orthorhombic NbI2Cl2 in Immm, orthorhombic, temperature: 900, bands: hse06, carriers: holes, doping: 19; perturbation theory (r2SCAN); ion-clamped dielectric constant passed to AMSET: 5.9
Hf2CuGe2 in P4/mbm; r2SCAN; minimum Grüneisen parameter of zone-center modes above 50 cm⁻¹: 1.29; Grüneisen parameter γ of the highest Γ-point mode: 1.49; pressure derivative of the highest zone-centre vibrational frequency: 3.09 cm⁻¹ per GPa; highest Γ-point phonon frequency without LO–TO splitting: 291 cm⁻¹; dω/dP of the highest Raman-active mode: 3.09 cm⁻¹ per GPa; bulk modulus under hydrostatic pressure: 141 GPa
tetragonal Zr2Ni in I4/mmm, tetragonal; r2SCAN; formation energy: -0.2 eV atom⁻¹; vs experiment: Zr2Ni (I4/mcm): formation enthalpy -112 kJ/mol (powder, calorimetry)
hexagonal LiGaGe in P63mc, hexagonal; r2SCAN, intrinsic part, bands filled at 300 K; r2SCAN spin Hall conductivity with spin polarization parallel to the spin current: 6 ħ/e S/cm; spin Hall conductivity (r2SCAN): 10 ħ/e S/cm
monoclinic MgGaF5 in C2/c, monoclinic; an optimally tuned hybrid (PBE-based, with a spin-orbit correction); calculated band gap indirectness (E_dir − Eg) from the optimally tuned hybrid: 0.00 eV
trigonal Mg2ZnP2 in P3m1, trigonal; r2SCAN with the gap of HSE06, with independent particles; film extinction coefficient at 633 nm: 0.00; refractive index n of the film at 633 nm: 3.32
tetragonal Cu13Al3 in P4/mmm, tetragonal; r2SCAN, quasi-harmonic to first order; direction-averaged linear expansion coefficient αL(300 K) computed with the r2SCAN functional: 14.71 ppm/K; r²SCAN mean coefficient of linear thermal expansion (CLTE) between 300 and 1000 K: 15.5 ppm/K; average Grüneisen parameter at 300 K (r2SCAN): 2.04; thermal pressure coefficient αK_T at 300 K calculated with r²SCAN: 6.62 MPa/K
orthorhombic Ga5As3Se3 in Pmm2, orthorhombic, (110) surface plane; r2SCAN; specific surface energy: 0.7 J/m²
hexagonal CePd2Al3 in P6/mmm, hexagonal; r2SCAN; calculated electronic band gap: 0.0 eV; vs experiment: band gap 0 eV (a metal, no gap)
tetragonal HgCd4Ga2Se8 in I-4m2, tetragonal, temperature: 600, bands: hse06, carriers: electrons, doping: 19; AMSET without the carriers' screening of phonons (r2SCAN's bands fitted to HSE06's, with spin-orbit coupling); AMSET thermopower at n = 10¹⁹ cm⁻³ and T = 600 K: -148 μV/K; peak n-type thermoelectric power factor S²σ at 600 K from AMSET: 3.4 μW/(cm K²); AMSET power factor at 600 K and optimal electron doping along the most favourable axis: 3.5 μW/(cm K²); best-to-worst-axis S²σ ratio at 600 K from AMSET, at the electron concentration that maximizes the best-axis S²σ: 1.1; maximum figure of merit zT under electron doping at 600 K using an assumed lattice thermal conductivity: 0.17
tetragonal SrGa3Ge in I4mm, tetragonal; LDA; mean atomic volume: 20 Å³/atom
orthorhombic LiIr3 in Imm2, orthorhombic; r2SCAN; magnetic moment per atom: 0.0 μB/atom